First-principles data

Within SevenNet-0+D3(BJ) (machine-learned potential), Ga8Se5S3 (P3m1) is found to have an isotropic shear modulus μ (Hill approximation) of 13.72 GPa, a VRH-averaged elastic modulus E of 35.29 GPa, an elastic stiffness c11 of 73.44 GPa, an elastic stiffness c12 of 28.54 GPa, an elastic stiffness c13 of 7.02 GPa and an elastic stiffness c33 of 37.44 GPa.
TaW3 (Fm-3m) was studied in MACE-MPA-0 (machine-learned potential), where its average volume per atom equals 16.5 Å3/atom.
Pd₄GeSi (Pmmn, No. 59) was studied in r2SCAN, where its electronic density of states near the Fermi level (within about 0.4 eV) equals 0.436 states/eV per atom.
Within PBEsol, SbGaN₂ (P3m1, No. 156) (remark: doubtful: it includes the strain energy of another functional's geometry) is found to have an enthalpy of formation of 0.22 eV/atom.
BaAl2SnO6 (I-42m) was studied in rigid-ion Morse (force field) (remark: without LO-TO splitting), where its highest optical phonon frequency at Γ equals 816 cm-1.
Pt₅TlAs (P4/mmm, No. 123) was studied in PBE, where its electronic density of states near the Fermi level (within about 0.2 eV) equals 0.191 states/eV per atom.
CoAgCu₂ (P4/mmm, No. 123) was studied in LDA, where its net spin moment equals 0.37 μB per atom.
Within PBEsol, InAlP2 (P3m1) is found to have an average volume per atom of 22.8 Å3/atom.
Within PBEsol, Cd₄HgS₅ (Imm2, No. 44) (+3% biaxial strain in the (001) plane) is found to have a longest S bond length in the first coordination shell of 2.557 Å and a lattice strain Δd/d_0 of the (001) planes of -4.624 %.
Sn₄SiGe₃ (P3m1, No. 156) was studied in PET-MAD-S 1.6 (machine-learned potential), where its average volume per atom equals 28.7 Å3/atom.
Within PBEsol, hexagonal close-packed aluminum is found to have a total DOS at the Fermi energy of 0.418 states/eV per atom and an energy relative to the face-centred cubic (fcc) structure of 34.45 meV atom⁻¹.
In experiments on BN (F-43m), the bulk modulus is 369 GPa (cubic). Within PET-MAD-S 1.6 (machine-learned potential), boron nitride (F4̄3m, No. 216) is found to have a K_0 of 363 GPa.
In₄GaAl₃N₈ (Cm, No. 8) was studied in PET-OMat-S (machine-learned potential), where its enthalpy of formation equals -0.51 eV/atom.
AuGaTe₂ (R3̄m, No. 166) was studied in PET-OMAD-S (machine-learned potential) (remark: without LO-TO splitting), where its highest optical phonon frequency at Γ equals 136 cm-1.
When PtAl2 (Fm-3m) is measured, the volume is 17.20 Å³/atom (diffraction). Within PBEsol, CaF2-type platinum dialuminide is found to have an average volume per atom of 17.2 Å3/atom.
Within SevenNet-l3i5 (machine-learned potential), HfTa₃O₈ (Cmmm, No. 65) is found to have an enthalpy of formation of -2.62 eV/atom.
Pt2Pd2GeSi3 (Pm) (-3.6% uniaxial strain along [100]) was studied in r2SCAN, where its electronic density of states near the Fermi level (within about 0.2 eV) equals 0.260 states/eV per atom, its strain energy per atom equals 12.89 meV atom⁻¹ and its uniaxial stress (tension positive) equals -7.845 GPa.
TaWMoN3 (R3) (-0.75% biaxial strain in the (0001) plane) was studied in PET-MAD-S 1.6 (machine-learned potential) (remark: without LO-TO splitting), where its highest optical phonon frequency at Γ equals 509 cm-1.
β-germanium nitride was studied in PBEsol, where its CBM effective mass equals 0.25 m₀.
Within PET-OMAD-S (machine-learned potential), Si3Ge7 (R3m) is found to have an isotropic shear modulus μ (Hill approximation) of 43.17 GPa, a VRH-averaged elastic modulus E of 107.6 GPa, an elastic stiffness c11 of 135.6 GPa, an elastic stiffness c12 of 42.54 GPa, an elastic stiffness c13 of 34.71 GPa and an elastic stiffness c33 of 142.8 GPa.
Ru₂RhCo (P2/m, No. 10) was studied in PBE, where its electronic density of states near the Fermi level (within about 0.2 eV) equals 1.129 states/eV per atom and its avg. Fermi velocity v_F equals 4.613 10⁵ m/s.
Within PW91, GeSi₂O₆ (C2, No. 5) (-0.8% uniaxial strain along [001]) is found to have a CBM effective mass of 0.57 m₀.
Within r2SCAN, ZrSn₃Te₈ (R3̄m, No. 166) is found to have an electronic density of states near the Fermi level (within about 0.4 eV) of 0.531 states/eV per atom.
VTaNbC3 (Cm) was studied in AM05, where its calculated E_gap equals 0.00 eV.
Within MACE-MPA-0 (machine-learned potential), TiNb₃Li₄ (Im3̄m, No. 229) is found to have a lowest optical-branch frequency at the BZ center (negative for an imaginary mode) of 15.82 cm-1.
MnNiP (P6̄2m, No. 189) (-1.6% biaxial strain in the (0001) plane) was studied in PBE+rVV10L, where its net spin moment equals 0.77 μB per atom.
Within PBEsol, CdFeO₂ (P4/mmm, No. 123) (on the lattice of MgCdO2) is found to have an electronic density of states near the Fermi level (within about 0.2 eV) of 0.867 states/eV per atom, an avg. Fermi velocity v_F of 1.451 10⁵ m/s, a spin polarization near the Fermi level of -98.24 %, an isotropic shear modulus μ (Hill approximation) of 40.10 GPa, a VRH-averaged elastic modulus E of 111.2 GPa and an elastic stiffness c11 of 207.7 GPa.
TiNbRu2 (P4/mmm) (-2.25% uniaxial strain along [110]) was studied in PET-OMat-S (machine-learned potential) (remark: without LO-TO splitting), where its highest optical phonon frequency at Γ equals 292 cm-1.
MgCr6Al2GaAs3 (P-6m2) (+0.5% biaxial strain in the (0001) plane) was studied in TPSS, where its electronic density of states near the Fermi level (within about 0.4 eV) equals 0.690 states/eV per atom.
Nb₃VSe₈ (P3m1, No. 156) (+1.12% shear strain between [0001] and [1-100]) was studied in PBE+D3(BJ), where its mean NN distance equals 2.564 Å, its minimum first-shell distance around Se equals 2.492 Å and its longest Se bond length in the first coordination shell equals 2.595 Å.
Within SevenNet-0 (machine-learned potential), Ba₂TiPbO₆ (Fm3̄m, No. 225) is found to have an enthalpy of formation of -2.42 eV/atom.
HfSSe (P2/m, No. 10) was studied in PBEsol, where its calculated E_gap equals 0.29 eV.